First-principles data

Q: What does PBEsol give for cubic CsPbBr3 (Pm-3m)?
A: The volume is 40.5 Å³/atom.
Measurements on it find a volume of 40.45 Å³/atom (diffraction).

Task: estimate the LAK result for Li2PbSi (P63/mmc).
Answer: volume 23.7 Å³/atom

Task: estimate the PBEsol result for Zr<sub>3</sub>CN<sub>2</sub> (P-3m1, No. 164).
Answer: volume 12.1 Å³/atom

Q: What does MACE-MPA-0 (machine-learned potential) give for GaLu<sub>3</sub>O<sub>6</sub> (R3, No. 146)?
A: The volume is 12.7 Å³/atom.

Q: What does vdW-DF-cx give for zinc-blende GaAs (F-43m) (-1% uniaxial strain along [111])?
A: The volume is 23.5 Å³/atom.
As measured, unstrained GaAs (F-43m) has a volume of 22.59 Å³/atom (diffraction).

Task: estimate the PBE result for Fe<sub>4</sub>VC<sub>2</sub>Si (I4/mcm, No. 140).
Answer: volume 9.6 Å³/atom

Task: estimate the PBE result for ZrNbCSi (R3m, No. 160).
Answer: volume 15.1 Å³/atom

Task: estimate the PBEsol result for NaLaSn<sub>2</sub>O<sub>6</sub> (I-42m, No. 121).
Answer: volume 12.9 Å³/atom

Q: What does SevenNet-l3i5+D3(BJ) (machine-learned potential) give for V2Mo2O11 (R-3m)?
A: The volume is 14.4 Å³/atom.

Task: estimate the PBE result for TiMoN<sub>2</sub> (P-3m1, No. 164) (P-3m1 order with 25% unlike pairs).
Answer: volume 9.9 Å³/atom

Task: estimate the PBE result for Ag<sub>3</sub>Cu<sub>3</sub>Sn<sub>2</sub> (Pm, No. 6) (+1% biaxial strain in the (100) plane).
Answer: volume 17.2 Å³/atom

Task: estimate the PBE result for CsPbSnI<sub>5</sub> (Fmmm, No. 69) (-0.5% uniaxial strain along [010]).
Answer: volume 44.4 Å³/atom

Q: What does GFN1-xTB (tight binding) give for AlB<sub>5</sub>P<sub>6</sub> (P-62m, No. 189) (at 2 GPa)?
A: The volume is 16.1 Å³/atom.

Q: What does r2SCAN give for Ag<sub>5</sub>CuSn<sub>2</sub> (Pm, No. 6) (-1% uniaxial strain along [010])?
A: The volume is 18.1 Å³/atom.

Q: What does LDA give for InB<sub>2</sub>N<sub>3</sub> (Fmm2, No. 42)?
A: The volume is 11.6 Å³/atom.

Q: What does PBE+D3(BJ) give for La<sub>2</sub>Cl<sub>3</sub>I<sub>3</sub> (Amm2, No. 38) (+1.5% uniaxial strain along [100])?
A: The volume is 31.7 Å³/atom.